First-principles data

Crystal  Symmetry  Method  Result  experiment
SNF3  Pnma, no. 62  HSE06+D3  theoretical minimum direct band gap 6.394 eV  -
CuAu-type InGaAs2  -  evGW@r2SCAN  theoretical minimum direct band gap 0.753 eV; median photon energy of the optical transitions 4.437 eV  Ga0.5In0.5As (alloy, F-43m): band gap 0.75 eV
Be2Zn3Te5  R3m, no. 160  HSE06  theoretical minimum direct band gap 2.801 eV  Be2Zn3Te5 (alloy, F-43m): smallest direct gap 2.97 eV (film, doped, 295 K, optical absorption edge)
TiSnO4  P212121, no. 19  HSE06  theoretical minimum direct band gap 4.417 eV  -